Simulation summary

| Compound | Space group | lab value | Functional | Calculated band gap [eV] |
|---|---|---|---|---|
| Cu₂Ga₂Te₃S | C2 | - | DD-r2SCANH with spin-orbit coupling | 1.27 |
| TiV2O4 | C2/m | - | HSE06 | 1.16 |
| SrGeO3 | Pm-3m | band gap = 2.7 eV (cubic perovskite) | an optimally tuned hybrid with spin-orbit coupling | 2.82 |
| Rh₇ReSe₃₆Cl₂₄ | P1 | - | r2SCAN+rVV10 | 0.52 |
| AgBiO3 | R-3 | optical gap = 0.8 eV (diffuse reflectance) | r2SCAN | 0.00 |
| Ca₃Mg₅Si₈O₂₄ | P1 | - | HSE06 | 6.77 |
| Ba3SrSb2O9 | P-1 | - | HSE06 | 5.13 |
| PbBi2S4 | Pnma | - | r2SCAN+rVV10 | 1.23 |